DFT results

CoGe2In3Sc3 (10-10) surface in P-62m, 12.1 Å slab / r²SCAN / electron work function: 3.72 eV
MoCr4 in I4/m / MACE-MPA-0 (machine-learned potential) (remark: without LO-TO splitting) / ω_max(Γ): 311 cm^-1
FeTi3 in Cmcm, neutral Ti vacancy (V_Ti) (15-fold site), 24-atom simulation cell / HSE12s / density of states within about 0.4 eV of the Fermi energy: 0.798 states/eV per atom
Ag2AlCuSc4 (11-20) surface in R-3m, 11.8 Å slab / LDA / electron work function: 3.91 eV
NSc2Zn (001) surface in Cmcm, 4.4 Å slab / HSE06 / calculated energy gap: 0.00 eV
MoO5V (010) surface in Cm, 3.7 Å slab / r²SCAN / EA: 5.08 eV
PtTa2Se6, neutral Ta vacancy in a sheet, 27-atom cell / HSE06 / density of states within about 0.4 eV of the Fermi energy: 0.129 states/eV per atom
B2CoFe2Pt (110) surface in Fmm2, 7.4 Å slab / PBEsol / electron work function: 4.82 eV
chalcopyrite AlCuSe2, Ta substituting for Cu (Ta_Cu), substitution level 1/8 / HSE06 / calculated largest gap near EF: 0.826 eV / calculated HOMO-LUMO gap: 0.000 eV / net μ_spin per cell: 3.999 Bohr magnetons / highest spin moment of any atom: 1.928 Bohr magnetons; vs experiment: undoped AlCuSe2 (I-42d): band gap = 2.67 eV (295 K)
Mo2NbSe6Te2V in Imm2 / PBEsol+DMFT / largest paramagnetic-state d-shell local moment at long times: 0.886 Bohr magnetons / highest instantaneous on-site magnetic moment of the d electrons: 1.982 Bohr magnetons / QP mass enhancement: 1.571
Al5InSb6 in Pm, Ti substituting for Al (Ti_Al) (site 3 of 5), substitution level 1/10 / HSE06 / calculated largest gap near EF: 1.136 eV / calculated HOMO-LUMO gap: 1.136 eV / net μ_spin per cell: 1 Bohr magnetons / highest spin moment of any atom: 0.981 Bohr magnetons
Co4HfRu in F-43m / PET-OMat-S (machine-learned potential) / atomic volume: 12.8 Å³/atom
Mo3Se6Te2W in P-6m2, neutral Se vacancy (V_Se) (site 3 of 3), 36-atom supercell, elemental reference states / rVV10 / defect formation enthalpy ΔHf: 2.99 eV
SrCo2Ga2 in I4/mmm, (100) surface, 6.2 Å film / LDA (remark: doubtful) / spin polarization ratio near the Fermi energy: -53.09 %
GaPd2Y (001) surface in Pnma, 8.3 Å slab / PBEsol / density of states within about 0.2 eV of the Fermi energy: 0.510 states/eV per atom
Cu3SbSe4 in Pmn21, neutral Se vacancy (site 2 of 3), 32-atom cell / BEEF-vdW / density of states within about 0.4 eV of the Fermi energy: 0.351 states/eV per atom
Al3Rh2Ti (110) surface in P4/mmm, 4.2 Å slab / HSE06 (remark: doubtful: it includes the strain energy of another functional's geometry) / specific surface energy: 1.99 J/m2
AsCoV (001) surface in Pnma, 10.3 Å slab / LDA (remark: doubtful: it includes the strain energy of another functional's geometry) / specific surface energy: 2.52 J/m2
V2Pt3S3Se7 in Cm, sheet, 2 layers / HSE06+D3(BJ) / total magnetic moment per atom: 0.13 μB/atom
MnSbTe in P21/c, (001) surface, 5.9 Å film / BEEF-vdW / calculated energy gap: 0.00 eV
As2BIn3Sb2 in Cm / MACE-MPA-0+D3(BJ) (machine-learned potential) / min. optical phonon freq. at Γ (imag. as negative): 37.66 cm^-1
Ag2NbPd9 in P4/mmm, neutral antisite Pd on the Ag sublattice (Pd_Ag), 24-atom supercell, elemental reference states / PBEsol / defect formation enthalpy ΔHf: -0.07 eV
AgHfNb (100) surface in P4/nmm, 6.8 Å slab / r2SCAN+SOC (remark: doubtful: it includes the strain energy of another functional's geometry) / specific surface energy: 2.12 J/m2
Ti5CuAl4 in P4/mmm, neutral Cu-on-Ti antisite (site 2 of 3), 40-atom cell, from the pure elements / r²SCAN / defect formation enthalpy ΔHf: 0.81 eV